First-principles data

Calculations on cation-initiated In2PAs on AlGa3Sb4 under +0% strain with PBEsol yield a size of the barrier's strain of 2.36 %.
With r²SCAN+rVV10, we obtain for monoclinic TaON (C2/m, no. 12) a formation energy of -2.17 eV/atom.
With effective-mass theory with HSE06 parameters and dopant level, in ionisation statistics, we obtain for GaP with 1×10¹⁷ cm⁻³ Cd at +0.45% strain a freeze-out temperature of 202 K.
With r²SCAN+rVV10, we obtain for cubic KN3 (Pa-3, no. 205) a volume of 18.6 Å³/atom. Measurements on KN3 (I4/mcm) find a volume of 16.62 Å³/atom (diffraction).
With r²SCAN, we obtain for Ra5Sc4O11 (Cc) a formation energy of -3.23 eV/atom.
With r²SCAN, we obtain for monoclinic InTiSBr5 (P2/m, no. 10) an electronic permittivity by r2SCAN of 4.56.
Calculations on Ba2Ir (Cmcm) with PBE yield a volume of 41.1 Å³/atom.
Calculations on rhombohedral KBiIr2O6 (R-3, no. 148) with r²SCAN yield a net magnetic moment of 0.00 μB/atom.
With r²SCAN, we obtain for BaTaSbO5 (Pnma) a volume of 15.7 Å³/atom.
With r²SCAN+rVV10, we obtain for the (001) face of tetragonal Sc2Pd2Hg (P4mm, no. 99) a surface energy of 0.66 J/m2.
With r²SCAN, we obtain for rhombohedral KCu3Se2 (R3m, no. 160) a net magnetic moment of 0.00 μB/atom.
With BEEF-vdW, we obtain for Hf2CoGa8 (P4/mmm) a density of 8.72 g/cm³ and a states at Fermi level of 0.36 per eV per atom.